DFT results

Crystal; Space group; Case; lab value; Theory; Remark; Result
Co3NiGe4; Pm; -; -; BEEF-vdW; -; electronic density of states near the Fermi level (within about 0.2 eV) 0.468 states/eV per atom
MoPb2S4Se2; P-3m1; -; -; rev-vdW-DF2; doubtful: it relaxed to a cell whose proportions differ from the given one's by over 8%; electronic density of states near the Fermi level (within about 0.2 eV) 0.597 states/eV per atom
GeSeTe; Immm; at 3 GPa; -; r2SCAN+D3(BJ); -; electronic density of states near the Fermi level (within about 0.2 eV) 0.199 states/eV per atom
Zn2GaMg; Pmma; uniaxially strained by -2% along [001]; -; MS-PBEl; -; electronic density of states near the Fermi level (within about 0.2 eV) 0.299 states/eV per atom
V4TaIr5; P4/mmm; -; -; PBEsol; -; electronic density of states near the Fermi level (within about 0.2 eV) 1.040 states/eV per atom
tungsten monocarbide; P4/nmm; +1.5% (100) biaxial strain; -; PBEsol; -; "electronic density of states near the Fermi level (within about 0.2 eV) 0.473 states/eV per atom; ⟨v_F⟩ 7.212 10⁵ m/s; strain energy per atom 7.987 meV per atom; average in-plane stress (tensile positive) 8.118 GPa"
Cu3Au-type Mn3Ge; -; +1.6% (111) biaxial strain, out-of-plane dimension fixed; unstrained Mn3Ge (Pm-3m): ordered moment = 0.87 μB (powder, for Mn, saturation magnetisation per Mn); WC; -; "electronic density of states near the Fermi level (within about 0.2 eV) 1.157 states/eV per atom; ⟨v_F⟩ 1.381 10⁵ m/s; DOS spin polarization near E_F -58.22 %; max. atomic spin moment m_s 2.410 μ_B"
cerium fluorosulfide; P4/nmm; -; -; LDA; -; "electronic density of states near the Fermi level (within about 0.2 eV) 3.076 states/eV per atom; DOS spin polarization near E_F 95.29 %; max. atomic spin moment m_s 0.812 μ_B"